We ran r²SCAN on CeMg in P4/mmm and found that its volume per atom is 30.0 Å³ per atom. Experimentally, CeMg (Pm-3m) has a volume of 29.61 Å³/atom (diffraction).

When Sc3Pt4Sn4 in Immm is calculated with r²SCAN, the volume per atom is 20.1 Å³ per atom.

When CsSrHoCl6 in P312 is calculated with r2SCAN+rVV10, the volume per atom is 36.4 Å³ per atom.

We ran r²SCAN on La5Y2Sc in Pbam and found that its volume per atom is 35.4 Å³ per atom.

When Ca2MgIn in Cmcm is calculated with r²SCAN, the volume per atom is 30.0 Å³ per atom.

We ran r²SCAN on Ti6MnAl3 in P2_1/m and found that its volume per atom is 16.3 Å³ per atom.

We ran r²SCAN on Cs2Be3S4 in Ibam and found that its volume per atom is 21.7 Å³ per atom.

We ran r²SCAN on Ca6N3HI2 in P-3m1 and found that its volume per atom is 20.5 Å³ per atom.

When Ti3SbN in C2/m is calculated with r²SCAN, the volume per atom is 15.2 Å³ per atom.

When Ba5InGe2 in I4/mcm is calculated with r²SCAN, the volume per atom is 41.3 Å³ per atom.

When Pb2MnO4 in P-42_1c is calculated with r2SCAN+U, the volume per atom is 15.3 Å³ per atom. Measurements on Pb2MnO4 (P-421c) find a volume of 14.98 Å³/atom (diffraction).

We ran r²SCAN on BaSrCuO3 in Imm2 and found that its volume per atom is 15.8 Å³ per atom.

When hexagonal RbMnCl3 is calculated with r2SCAN+U+rVV10, the volume per atom is 25.9 Å³ per atom.

When TlZnAsSe3 in P21/m is calculated with r2SCAN+rVV10, the volume per atom is 25.7 Å³ per atom.

We ran r2SCAN+rVV10 on C4H12CoN2O6S2 in P2_1/c and found that its volume per atom is 8.7 Å³ per atom. Experimentally, C4H12CoN2O6S2 (P21/c) has a volume of 9.17 Å³/atom (293 K, diffraction).

When 6H-perovskite Ba3TiIr2O9 is calculated with r²SCAN, the volume per atom is 13.4 Å³ per atom.

We ran r²SCAN on Ni2AuGa2 in P4/mbm and found that its volume per atom is 13.3 Å³ per atom.

We ran r2SCAN+rVV10 on Na3Bi2MnSe6 in P-1 and found that its volume per atom is 24.8 Å³ per atom.

When MoO2F2 in Pmc2_1 is calculated with r2SCAN+rVV10, the volume per atom is 19.6 Å³ per atom.

When double perovskite Ba2NiMoO6 in Fm-3m is calculated with r2SCAN+U, the volume per atom is 13.1 Å³ per atom. In the lab, Ba2NiMoO6 (Fm-3m) shows a volume of 13.03 Å³/atom (diffraction).

We ran r2SCAN+rVV10 on Sb4O5Cl2 in P2_1/c and found that its volume per atom is 19.4 Å³ per atom. In the lab, it shows a volume of 19.51 Å³/atom (293 K, diffraction).

We ran r²SCAN on CaLaNi2Si4 in Amm2 and found that its volume per atom is 17.4 Å³ per atom.

We ran r²SCAN on Sc3Mg3PtSi2 in P-62m and found that its volume per atom is 18.9 Å³ per atom.

We ran r²SCAN on ZrIr3 in P6_3/mmc and found that its volume per atom is 15.6 Å³ per atom. When ZrIr3 (Pm-3m) is measured, the volume is 15.33 Å³/atom (diffraction).

When InGa2Sn in Pmmn is calculated with r²SCAN, the volume per atom is 22.9 Å³ per atom.

When Sr8Ga2P in C2/m is calculated with r²SCAN, the volume per atom is 43.4 Å³ per atom.

We ran r2SCAN+rVV10 on CdZn2AsI3 in Pm and found that its volume per atom is 32.4 Å³ per atom.

When SrNb2F11 in Ibam is calculated with r²SCAN, the volume per atom is 15.4 Å³ per atom.

We ran r²SCAN on LaMgCuSn2 in I-4m2 and found that its volume per atom is 24.1 Å³ per atom.

When NaGa3O2F6 in P-3m1 is calculated with r²SCAN, the volume per atom is 12.5 Å³ per atom.

We ran r²SCAN on Y4Ag3In in R-3m and found that its volume per atom is 24.6 Å³ per atom.

We ran r2SCAN+U on Ba3YFe2O8 in P-3m1 and found that its volume per atom is 16.5 Å³ per atom.